Task: estimate the MACE-MPA-0 (machine-learned potential) result for BaSrMgB2O6 in Cm.
Answer: G_Hill 40.56 GPa, Hill Young's modulus E_H 103.9 GPa, Hill-averaged Poisson ratio 0.280, isotropic aggregate V_P 5.489 km s⁻¹, speed of sound (shear waves, polycrystal) 3.033 km s⁻¹ and elastic-constant Debye temperature T_D 432.9 K

Q: What does DFT-r2SCAN give for tetragonal silicon(IV) sulfide in I-42d, no. 122 ((100) in-plane biaxial strain of -0.8%)?
A: The cell volume per atom is 22.0 Å³/atom.
Measurements on unstrained SiS2 (I-42d) find a volume of 21.34 Å³/atom (diffraction).

Q: What does PET-OMat-S (machine-learned potential) give for La2Fe2Si2C in C2/m?
A: The ω_max(Γ) of the simulation cell is 801.9 cm^-1.

Q: What does DFT-r2SCAN give for BiF6HgLi in P3, no. 143?
A: The softest optical mode frequency at q = 0 (negative if unstable) is 50.88 cm^-1, the average ε_∞ is 3.193, the isotropically averaged refractive index n(λ → ∞) is 1.787 and the linear birefringence (e-ray index minus o-ray index) is 0.041.

Task: estimate the r²SCAN+SOC result for ZrAuIn in P-6m2 (remark: doubtful: the cell's symmetry or starting geometry may have kept it from a lower structure).
Answer: electronic DOS in a window of about ±0.4 eV centered on the Fermi energy 0.565 states/eV per atom

Q: What does AM05 give for AuHfMnTi in P4mm, no. 99?
A: The cell volume per atom is 15.8 Å³/atom.

Task: estimate the DFT-r2SCAN result for La3MgY2 in P4/mmm, no. 123 (remark: doubtful: it relaxed to a cell whose proportions differ from the given one's by over 8%).
Answer: cell volume per atom 34.4 Å³/atom

Task: estimate the PET-OMat-S (machine-learned potential) result for CrMoV2 in F-43m, no. 216 ((001) in-plane biaxial strain of +3%).
Answer: cell volume per atom 13.9 Å³/atom